Computed values

## La₂Ni₃ZnSb₄ [P4̄m2, tetragonal], -1% strain applied along the [110] axis
BLYP results
remark: doubtful: the average over energy may be far from the value at the Fermi level itself, and can even change the other way
D(E) averaged from about 0.2 eV below to about 0.2 eV above E_F: 0.401 states/eV per atom

## LiMnO₄ [Cmcm, orthorhombic]
r2SCAN meta-GGA results
calculated band gap E_g: 1.57 eV

## MgC₂ [P4₂/mnm, tetragonal], +1.5% (110) biaxial strain
r2SCAN50 results
calculated band gap E_g: 6.60 eV

## GaP [R3̄m, rhombohedral], strained +1.5% in shear between [112̄0] and [11̄00]
DFT (PBEsol) results
remark: without LO-TO splitting
maximum zone-center phonon frequency (no LO-TO splitting): 459 cm-1
measured: unstrained GaP (zinc blende, F-43m): highest zone-centre phonon 367 cm⁻¹ (Raman spectroscopy)

## Co3Ga2Ge [Cmmm], spins alternating (100) planes
DFT (PBEsol) results
net spin moment: 0.00 μ_B/atom

## LuNiGa₅ [P4/mmm, tetragonal], +1.5% (001) biaxial strain
DFT (PBEsol) results
cell volume per atom: 16.7 Å^3/atom

## NbSTe [F4̄3m, cubic]
r2SCAN meta-GGA results
remark: doubtful: the cell is unstable against strain in DFT
C11: 16.20 GPa
C12: 59.02 GPa
C44: -21.39 GPa

## Mn₅Te₄ [I4/m, tetragonal], antiferromagnetic order between adjacent (001) planes
DFT (PBEsol) results
net spin moment: 0.00 μ_B/atom

## Mg₂GeO₄ [P3̄m1, trigonal]
BLYP results
hole effective mass m_h* harmonically averaged over directions: 4.629 m0

## PbMgSn₃Se₂Te₃ [Amm2, orthorhombic], +1% (001) biaxial strain
r2SCAN meta-GGA results
calculated band gap E_g: 0.41 eV

## CeCo3B2 [P6/mmm]
DFT (PBEsol) results
D(E) averaged from about 0.2 eV below to about 0.2 eV above E_F: 0.548 states/eV per atom

## NiZn7 [Fm-3m], -1.2% biaxial strain in the (111) plane
DFT (PBEsol) results
cell volume per atom: 12.9 Å^3/atom

## ZrSnSe₂Te₂ [P3̄m1, trigonal], +1.5% (0001) biaxial strain
r2SCAN+D3(BJ) results
strain along the (0001) plane normal: -0.899 %

## Cr₂N [Pbcn, orthorhombic]
OFR2 results
E_f: -0.44 eV/atom
measured: Cr2N (P-31m): formation enthalpy -30 kcal/mol (298.15 K)

## Ga₃Se₂S [P3m1, trigonal], under 8 GPa
HSE06+D3 results
calculated band gap E_g: 1.39 eV

## ilmenite NiTiO₃
LDA+U results
calculated band gap E_g: 2.57 eV